half-Heusler ZrCoSb (F-43m); RPBE; E_form: -0.72 eV/atom
Ba2BiInS5 (Cmc21, no. 36); hybrid DFT (HSE06); E_form: -1.39 eV/atom
rock-salt NU; HSE06+D3; net magnetic moment μ: 0.12 μ_B/atom
Cr2K3P3S12 (P21/c, no. 14); PBE+U (remark: it relaxed far from the starting structure); net magnetic moment μ: 0.30 μ_B/atom
KH (Fm-3m); vdW-DF-cx; E_form: -0.27 eV/atom; vs experiment: formation enthalpy -14.5 kcal/mol, or -0.314 eV/atom (rock-salt, 298 K)
Eu3In2P4 (Pnnm); vdW-DF-cx; E_form: -0.92 eV/atom
beta-MnS; DFT (r2SCAN) (remark: in its own antiferromagnetic order); net magnetic moment μ: 0.00 μ_B/atom
AlF6LiSr (LiSAF); r2SCAN+D4; elastic stiffness constant C33: 106 GPa; elastic stiffness constant C44: 46.9 GPa; elastic stiffness constant C66: 33.1 GPa
rock-salt FK; BLYP; compressional wave velocity vp: 4.61 km/s; shear-wave speed: 2.66 km/s; θ_Debye: 320 K; vs experiment: longitudinal speed of sound 4.63 km/s (rock salt, polycrystal), transverse speed of sound 2.59 km/s (at 298 K), Debye temperature 336 K (cubic)
CoGa2O4 (Imma); BEEF-vdW; E_form: -1.50 eV/atom
zinc-blende GaAs (F-43m); r2SCAN, harmonic; highest Γ-point phonon frequency including LO-TO splitting: 287 cm-1; zone-center transverse-optic mode frequency ωTO: 265 cm-1; vs experiment: zone-centre LO phonon 35.4 meV (zincblende), zone-centre TO phonon 268 cm⁻¹ ((100) substrate, Raman)
KS4SiYb (P21, no. 4); r2SCANh (remark: in its own antiferromagnetic order); net magnetic moment μ: 0.00 μ_B/atom
rock-salt ClNa; vdW-DF2; bulk modulus B: 27 GPa; vs experiment: bulk modulus 25.3 GPa (300 K, adiabatic)
EuK2Se5Si (P21/c, no. 14); hybrid DFT (HSE06); mean atomic volume: 29.4 Å^3/atom; vs experiment: volume 28.44 Å³/atom (171 K, diffraction)
zero-dimensional perovskite Br6Cs4Pb (R-3c, no. 167), on the r2SCAN+rVV10 structure; G0W0@HSE06; theoretical band-gap energy: 6.37 eV; vs experiment: optical gap 3.9 eV (Pb2+ A-band transition energy)
L12 CrPt3 (Pm-3m, no. 221); PET-OMATPES (a learned potential that was trained on r2SCAN), at its own relaxed structure and not DFT's; E_form: -0.41 eV/atom
B1 TeYb; HSE06+D3; E_form: -1.88 eV/atom
PdIn (Pm-3m); rVV10; compressional wave velocity vp: 3.70 km/s; shear-wave speed: 1.57 km/s; θ_Debye: 197 K
monoclinic CrO4Sr; B3LYP; theoretical min. direct gap: 4.67 eV
rock-salt YbSe (Fm-3m); r2SCAN+D4; mean atomic volume: 24.4 Å^3/atom; vs experiment: volume 22.67 Å³/atom (diffraction)
zinc-blende AlP; SCAN (remark: without LO-TO splitting); ω_max(Γ): 443 cm-1; vs experiment: zone-centre TO phonon 54.6 meV (300 K)
Ce15B8N25 (R-3c); PBE+D3; spin magnetic moment of Ce: 0.09 μ_B
Ga2Y (P6/mmm, no. 191); revTPSS; E_form: -0.76 eV/atom; vs experiment: formation enthalpy -204 kJ/mol, or -0.706 eV per atom (give or take 0.024, by direct synthesis calorimetry)
half-Heusler MnNiSb (F-43m); HSEsol; theoretical band-gap energy: 0.00 eV; vs experiment: band gap 0 eV (C1_b half-Heusler, metallic, no gap)
C14 Fe2Sc (P63/mmc, no. 194); RPBE; mean atomic volume: 14.6 Å^3/atom; vs experiment: Fe2Sc (Fd-3m): volume 14.53 Å³/atom (diffraction)
cubic BaO3Zr; r2SCAN0 (remark: the highest polar mode's); zone-center transverse-optic mode frequency ωTO: 511 cm-1
weissbergite (TlSbS2) (P-1); DFT (LDA); lattice parameter a: 5.937 Å; cell parameter along the b axis: 6.178 Å; unit-cell parameter c: 11.528 Å; unit cell angle ∠(b, c): 103.04 °; ∠(a, c): 96.06 °; angle between the a and b axes: 105.14 °; vs experiment: a = 6.123, b = 6.293, c = 11.838 Å (on the paper's own axes)
hexagonal CdS; optB86b-vdW; elastic stiffness constant C33: 88.9 GPa; elastic stiffness constant C44: 13.3 GPa; elastic stiffness constant C66: 14.6 GPa; vs experiment: C33 93.97 GPa (quoted from Bolef et al.), C44 15.3 GPa (greenockite, single crystal, 298 K, constant electric field), C66 16.2 GPa (hexagonal, class 6mm)
zincochromite (Cr2O4Zn); optB86b-vdW; theoretical min. direct gap: 1.61 eV
HgCl (I4/mmm); PET-OMATPES (a learned potential that was trained on r2SCAN), at its own relaxed structure and not DFT's; mean atomic volume: 28.3 Å^3/atom; vs experiment: volume 27.35 Å³/atom (diffraction)
cubic Rb2S; LAK; E_form: -1.24 eV/atom; vs experiment: formation enthalpy -83.2 kcal/mol (298 K)
Tl4Nb2S11 (P-1); DFT (PBE); E_form: -0.57 eV/atom